{"compound": "In6PSb5", "space_group": "P-3m1", "method": "PBE", "bulk modulus [GPa]": 50}
{"compound": "HfO6Sr2Zr", "space_group": "I4/m", "method": "PBE", "volume [Å³/atom]": 14}
{"compound": "SiO2", "space_group": "C2221", "system": "neutral O vacancy (site 3 of 3), 36-atom cell, Si-rich", "method": "SevenNet-l3i5 (machine-learned potential)", "formation energy [eV]": 1.0}
{"compound": "beta-AuTi3", "space_group": "Pm-3n", "method": "LDA", "density of states within about 0.4 eV of the Fermi level [states/eV per atom]": 1.147}
{"compound": "hcp copper (0001)", "system": "film thickness 8.4 Å", "method": "PBE", "density of states within about 0.2 eV of the Fermi level [states/eV per atom]": 0.367}
{"compound": "GeO2 (germanium dioxide)", "space_group": "I4_1/amd", "system": "Ga atom occupying a Ge lattice site (Ga_Ge), site fraction 1/10", "observed": "undoped GeO2 (rutile, P42/mnm): band gap 4.6 eV (single crystal, spectroscopic ellipsometry)", "method": "revPBE+D3(BJ)", "computed widest gap near the Fermi level [eV]": 2.373, "computed gap between filled and empty levels [eV]": 0.000}
{"compound": "willemite-II Si3N4", "space_group": "I-43d", "system": "Al substituting for Si, 1 in 12", "observed": "undoped Si3N4 (amorphous): band gap 5.0 eV (approximate value)", "method": "HSE03", "computed widest gap near the Fermi level [eV]": 4.893, "computed gap between filled and empty levels [eV]": 0.000, "net spin moment of the cell [μB]": 1, "largest spin moment on one atom [μB]": 0.076}
{"compound": "Fe2Ni3 (001)", "space_group": "Immm", "system": "film thickness 12.7 Å", "method": "PBE", "magnetic moment [μB/atom]": 1.5}
{"compound": "C5GeSi4Sn2", "space_group": "Pm", "method": "revTPSS", "remark": "doubtful: it includes the strain energy of another functional's geometry", "formation energy [eV/atom]": 0.2}
{"compound": "ScAlO3 (scandium aluminate)", "space_group": "R3c", "system": "(11-20) slab, film thickness 5.1 Å", "method": "PBE", "remark": "doubtful: it includes the strain energy of another functional's geometry", "surface energy [J/m2]": 1.3}
{"compound": "PbSe3SnZn", "space_group": "P3m1", "system": "neutral Zn monovacancy (V_Zn), 24-atom supercell, referenced to the pure elements", "method": "rev-vdW-DF2", "formation energy [eV]": 0.9}
{"compound": "Al2AsIn8P6Sb3", "space_group": "Pm", "method": "LDA", "energy of mixing from In4AlP3As2 and In4AlP3Sb2 in the R3m structure [meV/atom]": -0.740}
{"compound": "wurtzite ZnS", "space_group": "P63mc", "observed": "volume 19.81 Å³/atom (diffraction)", "method": "r2SCAN", "volume [Å³/atom]": 20}
{"compound": "CoNiSi2", "space_group": "Pmm2", "method": "LDA", "remark": "doubtful: it includes the strain energy of another functional's geometry", "formation energy [eV/atom]": -0.6}
{"compound": "AlSi2Y2", "space_group": "C2/m", "system": "neutral Y monovacancy (V_Y), 35-atom simulation cell, +1.5% equibiaxial strain parallel to (001)", "method": "PBE", "density of states within about 0.4 eV of the Fermi level [states/eV per atom]": 0.490}
{"compound": "C6Ge2SiSn3", "space_group": "Cm", "method": "PET-OMAD-S (machine-learned potential)", "shear modulus (Hill average) [GPa]": 100.9, "Young's modulus (Hill average) [GPa]": 248.1, "highest zone-centre vibration of the computed cell [cm⁻¹]": 755.5, "energy of mixing from SnSiC2 and SnGeC2 in the R3m structure [meV/atom]": -1.882}
{"compound": "Cd2S3TeZn2 (11-20)", "space_group": "P3m1", "system": "film thickness 6.1 Å", "method": "PBEsol", "electron affinity [eV]": 3.8}
{"compound": "TiGeSi", "space_group": "Fdd2", "system": "(010) surface, 10.8 Å film", "method": "LDA", "density of states within about 0.2 eV of the Fermi level [states/eV per atom]": 0.664}
{"compound": "Zr2SiGe", "space_group": "P21/m", "system": "(010) surface, 3.9 Å film", "method": "LDA", "density of states within about 0.2 eV of the Fermi level [states/eV per atom]": 0.738}
{"compound": "CdZnS2", "space_group": "Cmc21", "system": "under -2% of biaxial strain in the (10-10) plane (on the ordered crystal's own axes)", "method": "PBEsol", "computed widest gap near the Fermi level [eV]": 1.292, "computed gap between filled and empty levels [eV]": 1.292}
{"compound": "antifluorite diiridium phosphide", "system": "neutral O in an interstitial position (O_i), P-rich environment, 24 atoms per supercell", "method": "PBE", "formation energy [eV]": 1.8}
{"compound": "molybdenite (molybdenum disulfide)", "space_group": "P6_3/mmc", "system": "Fe atom occupying a Mo lattice site (Fe_Mo), 1-in-8 doping, with +2.4% equibiaxial strain parallel to (0001)", "method": "PBE+D3(BJ)", "computed gap between filled and empty levels [eV]": 0.000}
{"compound": "Nb2W3", "space_group": "Fmmm", "method": "PBE", "volume [Å³/atom]": 17}
{"compound": "Ni2Ge (dinickel germanide)", "space_group": "P6_3/mmc", "system": "Cd atom occupying a Ge lattice site (Cd_Ge), Cd doping level: 8.33%", "method": "SCAN", "density of states within about 0.4 eV of the Fermi level [states/eV per atom]": 0.585}